Simulation summary

r²SCAN predicts that ZrCoSi (Pnma) has a volume per atom of 14.8 Å3/atom.
r²SCAN predicts that CaPtAs (P63/mmc) has a magnetic moment of 0.00 μB/atom.
r²SCAN predicts that a (111)-oriented beta-MgH2 surface (Pa-3) has a surface formation energy of 0.50 J m-2.
PBE gives RbSn(CO3)F (P3m1) a volume per atom of 17.9 Å3/atom.
r²SCAN gives ZrAuGa (P-6m2) a mass density of 10.70 g/cm³, a decomposition energy (negative if stable) of -38 meV/atom, an E_coh of 4.66 eV/atom and a DOS at the Fermi level of 0.30 per eV per atom.
r²SCAN+rVV10 gives BiSI (P3m1) an electron effective mass for density of states calculations of 1.83 m0, a minimum directional electron effective mass of 1.25 m0, an electron effective mass in the heaviest direction of 1.88 m0, a vertical energy gap from the conduction band edge to the next band up of 0.71 eV, a hole DOS mass of 5.35 m0 and a mh* along the lightest direction of 0.85 m0.
r²SCAN with independent particles and r²SCAN's gap predicts that Na2PtTe2 (Cmc2_1) (gap: own, wavelength: 2000, thickness: 500) has an ε∞ (IPA) of 9.01.
r²SCAN+U gives Li2FeF5 (Cm) a magnetic moment of 0.00 μB/atom.
r²SCAN predicts that CaPd3PbS2 (R-3m) has a ΔEf of -0.81 eV/atom.
r²SCAN+rVV10 predicts that Na2Zr(OH)6 (P-3) has a mass density of 2.82 g/cm³, a decomposition energy (negative if stable) of 11 meV/atom and an E_coh of 4.41 eV/atom.
r²SCAN+rVV10 predicts that CaSc2Se4 (P2/m) has a volume per atom of 25.1 Å3/atom.
RPBE gives the (102) surface of LiYSb2 (P4/nmm) an energy of oxygen adsorption with the revised Perdew–Burke–Ernzerhof (RPBE) functional of -0.84 eV.
r²SCAN+D4 predicts that chalcopyrite AgGaSe2 has a volume per atom of 24.5 Å3/atom. In the lab, it shows a volume of 24.26 Å³/atom (diffraction).
r²SCAN+rVV10 predicts that WO3 (P21/c) has a mass density of 7.56 g/cm³ and an E_coh of 6.57 eV/atom. As measured, WO3 (triclinic, P-1) has a density of 7.16 g/cm³ and a cohesive energy of 6.3084 eV per atom (0 K).
r²SCAN+rVV10 with independent particles and r²SCAN+rVV10's gap, at long wavelengths predicts that K3Au3BiSb (R3m) has a Δn(ω→0) in the IPA of 0.066 and a long-wavelength refractive index (IPA) of 3.52.
r²SCAN+rVV10 gives SeOF2 (Pca2_1) a volume per atom of 15.6 Å3/atom. Experiment gives it a volume of 16.44 Å³/atom (diffraction).